DFT results

Crystal & Symmetry & measured & Functional & Result \\
\hline
tetragonal intermetallic Y$_2$Ag$_3$ & I4/mmm, #139 & - & DFT (r2SCAN) & permittivity at 633 nm (ε1) -3.2; permittivity at 633 nm (ε2) 12 \\
triclinic CdC$_7$H$_2$O$_6$·3H$_2$O & P1, #1 & volume = 9.51 Å³/atom (120 K, diffraction) & DFT (r2SCAN) & volume 9.6 Å³/atom \\
orthorhombic Rb$_2$CoCrSe$_4$ (rubidium cobalt chromium selenide) & Fddd, #70 & - & hybrid DFT (HSE06) & calculated band gap 1.21 eV \\
tetragonal CaMnCuAs$_2$ (calcium manganese copper arsenide) & I$\bar{4}$m2, #119 & - & DFT (r2SCAN) & nearest neighbours (Cu–As) 2.48 Å; nearest neighbours (Mn–As) 2.48 Å; nearest neighbours (Ca–As) 3.21 Å \\